DFT results

LiAlPb2O6 (R3) was studied in r2SCAN, where its calculated lowest direct bandgap equals 1.308 eV.
Within HSE06, GaAlBAs3 (Cm) is found to have a calculated lowest direct bandgap of 1.690 eV, a harmonic average of the effective mass of holes over crystal directions of 0.204 m_e, a Hill-averaged shear modulus GH of 60.78 GPa, an E_Hill of 148.7 GPa, a VRH Poisson's ratio of 0.223 and a theoretical Vickers hardness (Hv, empirical model) of 9.177 GPa.
In7Bi3As2Sb2 (R3m) was studied in r2SCAN, where its density equals 6.251 g/cm3, its average nearest-neighbor distance equals 2.780 Å, its lattice parameter a equals 4.607 Å, its lattice constant c equals 79.08 Å and its mean distance between the indium site and the 4 closest atoms equals 2.825 Å.
Ca4As2HBr (R-3m) was studied in r2SCAN, where its elastic stiffness coefficient c13 equals 20.86 GPa, its elastic stiffness coefficient c33 equals 28.77 GPa, its elastic stiffness coefficient c44 equals 22.45 GPa, its VRH Poisson's ratio equals 0.255, its polycrystalline P-wave velocity equals 4.153 km s⁻¹ and its polycrystalline shear wave velocity equals 2.384 km s⁻¹.
MgC2 (P42/mnm) (-0.75% biaxial strain in the (110) plane) was studied in vdW-DF-C09, where its harmonic average of the effective mass of holes over crystal directions equals 1.380 m_e.
Within DSH, MgHgZnSe3 (P63mc) (at 6 GPa) is found to have a calculated energy band gap of 1.74 eV.
Within SevenNet-0+D3(BJ) (machine-learned potential), CsZnCoH6 (P312) (remark: without LO-TO splitting) is found to have a highest phonon wavenumber at q = 0 (without LO–TO splitting) of 1728 cm⁻¹.
Within HSE06+D3, tetragonal CHN (I4mm) (remark: doubtful: two programs disagree under rVV10) is found to have an atomic volume of 13.9 Å³/atom.
C8H12N4 (P-1) was studied in HSE06+D3 (remark: doubtful), where its harmonic average of the effective mass of holes over crystal directions equals 8.273 m_e.
Within r2SCAN+SOC, Ir2Rh4Al3Ge3 (Pmmm) is found to have a calculated energy band gap of 0.00 eV.
Experiment gives SO2 (Aea2) at ambient pressure a volume of 18.45 Å³/atom (143 K, diffraction). SO2 (Aea2) (at 1 GPa) was studied in HSE06+D3, where its atomic volume equals 17.1 Å³/atom.
Within LDA, Ca4Ni4Pb (C2/m) is found to have an average DOS within approximately ±0.2 eV of the Fermi level of 0.665 states/eV per atom.
Within sX-LDA, AlNF (C2/m) (on the lattice of InNF) (remark: doubtful: it relaxed to a cell whose proportions differ from the given one's by over 8%) is found to have a calculated lowest direct bandgap of 1.724 eV and a harmonic average of the effective mass of holes over crystal directions of 1.247 m_e.
Within r2SCAN, Ni2AuSn (F-43m) is found to have a lattice parameter a of 6.187 Å, a density of 12.14 g/cm3 and an average nearest-neighbor distance of 2.679 Å.
4Hb-TaSe2 (P63/mmc) (-1.6% uniaxial strain along [11-20]) was studied in MS0, where its average DOS within approximately ±0.4 eV of the Fermi level equals 0.525 states/eV per atom.
Within SevenNet-l3i5 (machine-learned potential), AgCNSe (Pnnm) (+2.4% biaxial strain in the (010) plane) is found to have an E_strained − E_unstrained of 1.609 meV/atom and an average in-plane stress (tensile positive) of 0.434 GPa.